Computed values

Crystal & Space group & Case & Functional & Calculated energy gap [eV] & lab value \\
\hline
CdHg2Zn5Se8 & Pm & on the lattice of CdHg2Zn5S8 & PBE0@PBE & 2.5 & - \\
YGa2Al3N6 & P3m1 & +3% biaxial strain in the (11-20) plane, other dimensions held & HSE06@PBE & 2.8 & - \\
CoBr2 & - & free-standing 2D crystal, uniaxially strained by +0.8% along a shortest lattice vector & WC & 0.0 & - \\
thortveitite-type Mg2As2O7 & - & - & PBE0@PBE & 5.6 & - \\
CsLuS2 & No. 194 & (0001) plane strained biaxially by +3% & TPSS & 2.3 & - \\
alpha-PbO2-type SnO2 & Pbcn & - & HSE06@PBE & 3.0 & SnO2 (Pbcn): band gap = 3.74 eV (film, optical transmission) \\
NaLiSiH6 & No. 216 & -0.5% [111] uniaxial strain & HSE06@PBE & 2.5 & - \\
Ti3TaCo12 & No. 166 & - & r2SCAN & 0.0 & - \\
YPb2TaO6 & No. 38 & +4.5% strain along [010], no Poisson relaxation & PW91 & 2.8 & - \\
ordered In0.5Sc0.5N & No. 156 & +2% [1-100] uniaxial strain & PBE & 1.4 & - \\
LaNi2Sn2 & No. 139 & - & r2SCAN+rVV10 & 0.0 & - \\
Sb2S3 & No. 12 & (001) plane strained biaxially by +3%, remaining dimensions unchanged & PBE0@PBE & 2.0 & unstrained Sb2S3 (Pnma): band gap = 1.78 eV (298 K, direct) \\
ordered Hf0.75Ti0.25C & No. 65 & shear strain of +1.5% between the [010] and [100] directions & WC & 0.0 & - \\
Cs2RbSn3I9 & P-3m1 & - & r2SCAN & 0.4 & - \\
Cd2HgS3 & No. 44 & (001) plane strained biaxially by -0.75% & HSE06@PBE & 1.4 & - \\
ordered Zr0.5Ti0.5SSe & - & free-standing 2D crystal, uniaxially strained by +2% along a shortest lattice vector & r2SCAN & 0.4 & - \\